crystal & space group & system & theory & remark & atomic volume [Å3/atom] & measured \\
\hline
trigonal ordered GaP₀.₅Sb₀.₅ & P3m1 & pressure: 3 GPa & GGA-PBEsol & - & 23.4 & - \\
orthorhombic ordered LaAl₁.₅In₀.₅ & Pmm2 & (001) plane strained biaxially by +2% & PET-OMAD-S (machine-learned potential) & - & 24.9 & - \\
orthorhombic Pb₇SnS₄Se₄ & Cmmm & (100) plane strained biaxially by -1.5% & GGA-PBE & - & 27.8 & - \\
cubic Fe₃Sn & Fm3̄m & - & GGA-PBEsol & - & 13.0 & Fe3Sn (P63/mmc): volume = 13.98 Å³/atom (diffraction) \\
orthorhombic LiH₂OI & Cmcm & - & GGA-PBEsol & - & 14.8 & - \\
Pt8GeSi3 & P2/m & - & GGA-PBEsol & - & 15.6 & - \\
tetragonal Ba₂BiNbO₆ & P4/mmm & - & GGA-PBE & - & 16.3 & - \\
eta-Hf₃N₂ & - & uniaxial strain ∥ [0001]: -2% & MACE-MPA-0 (machine-learned potential) & - & 13.8 & - \\
tetragonal Ti₄NiP & P4/mcc & (100) plane strained biaxially by -0.75% & GGA-PBEsol & - & 14.2 & - \\
tetrataenite (NiFe) & - & P4/mmm before relaxation & GGA-PBE & - & 11.3 & volume = 11.49 Å³/atom (diffraction) \\
monoclinic Sb₄P₃I₃ & Pm & pressure: 1 GPa & MACE-MPA-0 (machine-learned potential) & doubtful: it relaxed to a cell whose proportions differ from the given one's by over 8% & 32.3 & - \\
orthorhombic NiZnVO₄ & Cmcm & - & PBE+U & - & 11.7 & - \\
LiH & Fm-3m & -3.6% biaxial strain in the (111) plane & GGA-PBE & - & 7.6 & unstrained LiH (Fm-3m): volume = 8.45 Å³/atom (diffraction) \\
monoclinic SnCdO₂ & Cm & - & SevenNet-0+D3(BJ) (machine-learned potential) & - & 18.5 & - \\
rhombohedral ordered Sc₀.₇₅Ga₀.₂₅N & R3̄m & - & PET-OMat-S+D3(BJ) (machine-learned potential) & - & 10.8 & - \\
H2CoO2 & P-3m1 & +0.8% biaxial strain in the (0001) plane & optB88-vdW & - & 7.8 & - \\